DFT results

Calculations on MoAlB MAB phase with DFT-r2SCAN yield an incompressibility of 226 GPa. When it is measured, the bulk modulus is 232.9 GPa (layered orthorhombic MoAlB, ceramic, 300 K, resonant ultrasound spectroscopy).

With DFT-HSE06, we obtain for Nb4O7 (P-1) a computed smallest direct gap of 0.28 eV.

Calculations on Ca12PbO13 (I4/m) with DFT-HSE06 yield a ΔE_f of -2.82 eV atom⁻¹.

Calculations on CuIrTe2 (R-3m) with r²SCAN+rVV10 yield a ΔE_f of -0.13 eV atom⁻¹.

Calculations on ScHf₄TaSi₄ (P4/mnc) with DFT-r2SCAN yield an atomic volume of 17.6 Å^3/atom.

With DFT-HSE06, we obtain for TlTc₂O₈ (P1̄) a computed smallest direct gap of 2.96 eV and a computed electronic band gap E_g with SOC included of 2.81 eV.

Calculations on Ca₂Y₃Ge₃ (P6₃/mcm) with DFT-PBEsol (remark: the magnetic order is undecided) yield a maximum local magnetic moment of 0.06 μB, a μ_0M_s of 0.04 T and a Fermi-level spin polarization magnitude of 7 %.

Calculations on Li3CuGa2Al2Ge8N16 (P1) with DFT-r2SCAN yield an atomic volume of 10.9 Å^3/atom.

Calculations on the (210) surface of CdGeN2 (Pna21) with DFT-r2SCAN yield a γ_surf of 1.58 J m⁻².

With DFT-r2SCAN, we obtain for the (0001) surface of Nb6Ni16Ge3As4 (R-3m) (no spin) a γ_surf of 1.87 J m⁻².

Calculations on Lu₂OF₄ (P4₂/m) with DFT-r2SCAN yield an atomic volume of 13.3 Å^3/atom.

With DFT-r2SCAN, we obtain for UScC₂ (R3̄m) a maximum local magnetic moment of 0.82 μB, a μ_0M_s of 0.00 T, a Fermi-level spin polarization magnitude of 0.00 % and an E(lowest non-FM order) − E(FM) of -8 meV per magnetic atom.

With DFT-r2SCAN, we obtain for LiZr₂N₃ (P3̄m1) a computed bandgap of 2.15 eV.

With r²SCAN+rVV10, we obtain for RbNa₂TaP₈ (P4/nnc) a volumetric mass density of 2.97 g/cm³ and a cohesive energy per atom of 3.70 eV atom⁻¹.

Calculations on CrSnF₇ (Imma) with DFT-r2SCAN yield a volumetric mass density of 3.74 g/cm³, a formation energy with respect to competing phases of 19 meV atom⁻¹ and a cohesive energy per atom of 4.25 eV atom⁻¹.

With RPBE, we obtain for Pd₄B(001) surface (Pm) an oxygen adsorption energy calculated with the RPBE functional of -0.13 eV, a CO adsorption energy (RPBE) of -1.22 eV and an O adsorption energy minus CO adsorption energy (RPBE) of 1.09 eV.

With DFT-r2SCAN, we obtain for NiZn₃ (I4/mmm) a computed bandgap of 0.00 eV.

Calculations on Cs₆WO₄TeF₂ (F4̄3m) with DFT-HSE06 yield a computed bandgap of 2.74 eV.

With DFT (LDA), we obtain for Ni₄GaSi₇ (P4̄3m) a volumetric mass density of 5.42 g/cm³, a formation energy with respect to competing phases of -9 meV atom⁻¹ and a N(E_F) of 0.23 per eV per atom.

With DFT-r2SCAN, we obtain for KZr₂O₂N (P3̄m1) a total magnetic moment per atom of 0.00 μB/atom.

With DFT-r2SCAN, we obtain for MgGaF5 (P-1) a computed smallest direct gap of 6.48 eV.

With r²SCAN+rVV10, we obtain for InGa3Sb2As2 (C2) an incompressibility of 61 GPa.

Calculations on alpha-molybdic anhydride(010) surface with r²SCAN+U yield an ionization energy of 8.85 eV. Measurements on MoO3 (Pnma) find an ionisation energy of 9.5 eV.

With DFT-r2SCAN, we obtain for IrPt7Si4 (P-43m) a total magnetic moment per atom of 0.00 μB/atom.